DFT results

With r²SCAN, we obtain for CuAu-ordered GaAs0.5P0.5 an energy of mixing from GaP and GaAs in the F-43m structure of 8.231 meV/atom.
With GGA-PBE, we obtain for palladium substituting for rhodium (PdRh) in rhombohedral Ga4 Li2 Pt1 Rh1 in R-3m (under +2% of biaxial strain in the (0001) plane ({111} on the underlying cubic axes), 14.3% Pd) a lattice constant a of 4.428 Å, a lattice constant c of 21.07 Å, a mean distance from the doped site to its 8 nearest neighbours of 2.713 Å and a change in volume per atom of 0.172 %.
Calculations on a neutral In vacancy (site 1 of 4) in In4AlGaN6 in Cm (36-atom cell, from the pure elements) with GGA-PBE yield a formation energy of 5.68 eV.
With MACE-MPA-0+D3(BJ) (machine-learned potential), we obtain for a neutral oxygen-site vacancy (VO) (site 1 of 5) in rhombohedral ordered Mg0.2Zn0.8O in R3m (30-atom cell, from the pure elements) a formation energy of 4.32 eV.
Calculations on the rhombohedral Ag1 Co1 (11-20) surface in R-3m (4.1 Å film) with GGA-PBE yield a work function of 4.35 eV.
Calculations on orthorhombic Si2 Ta1 Ti1 in Immm (under +1% of biaxial strain in the (010) plane (on the ordered crystal's own axes)) with GGA-PBEsol yield a density of states within about 0.4 eV of the Fermi level of 0.519 states/eV per atom.
Calculations on a 2D form of rhombohedral Bi1 In1 Se2 Te1 in R3m (1 layer) with PBE+D3(BJ) yield a theoretical smallest direct gap of 1.135 eV.
Calculations on the (11-20) surface of InAl2P2As in P3m1 (10.0 Å film) with GGA-PBEsol yield an electron affinity of 4.51 eV.
With GGA-PBEsol, we obtain for the (100) surface of ε-HfH2 in I4/mmm (8.7 Å film) a distance between the film's outermost nuclei of 7.055 Å and a shortest distance between two atoms of 1.917 Å.
Calculations on Y substituting for Ca in CaF2 in Fm-3m (1 in 8) with LDA (remark: doubtful: the moment doesn't fit the electron count, so bands are partly filled on this k-mesh) yield a net spin moment of the cell of 0.521 μB and a largest spin moment on one atom of 0.191 μB.
Calculations on tetragonal Co1 Fe1 Mn1 Pt1 in P4mm with GGA-PBE yield a volume of 13.3 Å³/atom.
With rev-vdW-DF2, we obtain for the hcp yttrium (11-20) surface (9.0 Å film) a density of states within about 0.2 eV of the Fermi level of 1.940 states/eV per atom.
Calculations on the (110) surface of CrTi3ZrN5 in I4mm (8.6 Å film) with HSE yield a net magnetic moment of 0.30 μB/atom.
With GGA-PBEsol, we obtain for wurtzite SiGe in P63mc a formation energy of 0.04 eV/atom.
Calculations on tin substituting for germanium (SnGe) (7-fold site) in orthorhombic Ge3 Ni1 Pt5 Si1 in Amm2 (1 in 9) with GGA-PBEsol yield a lattice constant a of 7.430 Å, a lattice constant b of 3.455 Å, a lattice constant c of 12.03 Å, a mean distance from the doped site to its 7 nearest neighbours of 2.653 Å and a change in volume per atom of 1.367 %.
With PET-MAD-S 1.6+D3(BJ) (machine-learned potential), we obtain for lead substituting for scandium (PbSc) (site 1 of 2) in rhombohedral ordered Sc0.75Al0.25N in R-3m (1 in 12) a substitution energy of 7.40 eV.
Calculations on monoclinic As1 In3 P1 Sb1 in Cm with LDA yield a shear modulus (Hill average) of 27.45 GPa, a Young's modulus (Hill average) of 71.06 GPa, a Poisson's ratio (Hill average) of 0.294 and a Vickers hardness (empirical estimate) of 4.145 GPa.
Calculations on orthorhombic sodium triselenide in Cmc2_1 with GGA-PBEsol yield a volume of 23.7 Å³/atom.
Calculations on hafnium substituting for zirconium (HfZr) in cubic ordered Zr0.25Ti0.75N in Pm-3m (1 in 4) with LAK yield a density of states within about 0.4 eV of the Fermi level of 0.415 states/eV per atom.
Calculations on the (001) surface of InBeN in Cmce (7.5 Å film) with r²SCAN (remark: doubtful: the gap is so narrow that the bands may be crossed or inverted) yield a theoretical band gap of 0.05 eV.
Calculations on the (110) surface of rutile GeO2 in P42/mnm (6.3 Å film) with GGA-PBEsol yield an ionization energy of 8.07 eV.
Calculations on neutral antisite selenium on the tellurium sublattice (SeTe) in a sheet of Bi2 Se2 Te1 (35-atom cell) with HSE yield a theoretical widest gap near the Fermi level of 1.493 eV and a theoretical gap between filled and empty levels of 1.493 eV.
With GGA-PBE, we obtain for the orthorhombic C1 N5 Ta6 (010) surface in Amm2 (4.6 Å film) a density of states within about 0.2 eV of the Fermi level of 1.028 states/eV per atom.
Calculations on rutile vanadium dioxide in P4_2/mnm with GGA-PBEsol (remark: doubtful) yield a lattice constant a of 4.586 Å, a lattice constant c of 2.752 Å, a density of 4.759 g/cm³, a mean distance to the nearest neighbour of 1.903 Å and a shortest distance between two atoms of 1.903 Å. When it is measured, a = 4.53, c = 2.869 Å (rutile, tetragonal high-temperature phase) and the density is 4.65 g/cm³ (C4 (rutile type)).
Calculations on rutile-type ruthenium dioxide with LAK yield a density of states within about 0.4 eV of the Fermi level of 0.559 states/eV per atom.
With GGA-PBEsol, we obtain for a neutral titanium interstitial (Ti(i)) in rhombohedral Ag2 O24 P6 Te1 Ti3 in R3 (36-atom cell, from the pure elements) a formation energy of 0.20 eV.
With GGA-PBEsol, we obtain for the tetragonal ordered Hf0.5Zr0.5C (110) surface in P4/mmm (9.4 Å film) (remark: doubtful: it includes the strain energy of another functional's geometry) a surface energy of 1.93 J/m2.
Calculations on rutile (titanium dioxide) with GGA-PBEsol yield a lattice constant a of 4.594 Å and a lattice constant c of 2.943 Å. When it is measured, a = 4.59, c = 2.96 Å (powder, X-ray diffraction).
With r²SCAN, we obtain for the orthorhombic zinc silicate (010) surface in Pbam (14.0 Å film) a mean distance to the nearest neighbour of 1.834 Å, a distance between the film's outermost nuclei of 12.38 Å and a shortest distance between two atoms of 1.741 Å.
With GGA-PBE, we obtain for a (110) film of CoFe (about 10 Å thick) a lattice constant a of 2.845 Å, a lattice constant b of 4.023 Å, a mean distance to the nearest neighbour of 2.423 Å and a height between the outermost atoms of 8.087 Å.
Calculations on orthorhombic K4 P3 in Cmcm with GGA-PBE yield a theoretical band gap of 0.00 eV.
With WC, we obtain for the (11-20) surface of AuAg in R-3m (7.3 Å film) a density of states within about 0.2 eV of the Fermi level of 0.318 states/eV per atom.